DFT results

Formula, Space group, Case, experiment, Functional, Remark, Electron affinity [eV]
Y2CuFeO6, P21/c, "(010) surface, ending in 2 O over Y, from the bulk band edges", -, HSE, -, 4.82
rhombohedral MgHfO3 (magnesium hafnate), "R-3, #148", "(10-14) face, terminated by half a layer of O over 2 O and MgHf, from the bulk band edges", -, r²SCAN, -, 2.00
InGaSb2, I-42d, "(001) surface, ending in half a plane of Sb over InGa, from the bulk band edges", -, r²SCAN+rVV10, -, 4.40
Ba8HfTi7O24, I4mm, "(100) surface, ending in HfTi7O16 over Ba8O8, from the bulk band edges", -, r²SCAN, -, 4.40
monoclinic Li3TiF6 (lithium hexafluorotitanate(III)), "C2/c, #15", "(110) face, terminated by 3 F (out of 4 F) over 2 F, from the bulk band edges", -, r²SCAN+U, -, 2.71
orthorhombic ordered Cd0.5Zn0.5O (110), "Pna21, #33", "terminated by Cd over O, from the bulk band edges", -, r²SCAN, -, 5.34
double perovskite LiSm2OsO6 (011), -, "terminated by half a layer of Li over O, from the bulk band edges", -, HSE, 4f levels left out, 2.27
orthorhombic Y3WO7 (110), "C2221, #20", "terminated by half a layer of O over 2 O and Y, from the bulk band edges", -, HSE, -, 3.24
tetragonal Ba3TiS5 (100), "I4/mcm, #140", "terminated by Ba over 2 S, from the bulk band edges", -, HSE, -, 2.54
tetragonal Nb2RuPdSn2 (001), "I-42d, #122", "terminated by half a layer of RuPd over Nb2Sn2, from the bulk band edges", -, HSE, -, 3.69
monoclinic Ba8In8O19 (110), "Cm, #8", "terminated by Ba over O and In2O3, from the bulk band edges", -, r²SCAN, -, 1.96
trigonal ZrP2O6F2 (0001), "P-3m1, #164", "terminated by F over P, from the bulk band edges", -, HSE, -, 3.19
Be2Sn2As3P, C2, "(001) surface, ending in half a plane of As over Sn, from the bulk band edges", -, r²SCAN, -, 3.79
NpO2F2, R-3m, "(0001) surface, ending in O over NpF2, from the bulk band edges", -, r²SCAN+rVV10, -, 7.16
KBiP2S6, P21, "(001) surface, ending in half a plane of K over S, from the bulk band edges", -, r²SCAN, -, 2.42
rhombohedral BaNi2(AsO4)2 (01-15), "R-3, #148", "terminated by O over O, from the bulk band edges", -, HSE, -, 3.52
monoclinic Sr2VO(PO4)2 (10-1), "Cc, #9", "terminated by 2 O over 2 O and Sr2VOP2, from the bulk band edges", -, r²SCAN+U, -, 4.34
half-Heusler TiPtGe (100), "F-43m, #216", "terminated by Pt over TiGe, from the bulk band edges", -, r²SCAN, -, 4.01
rhombohedral ordered Sn0.125Ge0.875Te (01-15), "R3m, #160", "terminated by 4 Te over 3 Ge, from the bulk band edges", -, HSE, -, 3.94
orthorhombic Sr5Ge2P6 (010), "Pbam, #55", "terminated by Sr over P, from the bulk band edges", -, HSE, -, 1.50
tetragonal BeSnSb2 (001), "I-42d, #122", "terminated by half a layer of Sb over BeSn, from the bulk band edges", -, r²SCAN+rVV10, -, 4.54
orthorhombic barium silicide (100), -, "terminated by Ba over Si, Ba and 3 Si, from the bulk band edges", BaSi2 (Pnma): electron affinity 3.2 eV (film), HSE, -, 2.30
monoclinic CuAlTe2 (copper aluminium ditelluride), "Pm, #6", "(001) face, terminated by Te over CuAl, from the bulk band edges", -, HSE, -, 3.38
tetragonal Ba3Zr2O7 (001), "I4/mmm, #139", "terminated by O over Ba, from the bulk band edges", -, HSE, -, 0.00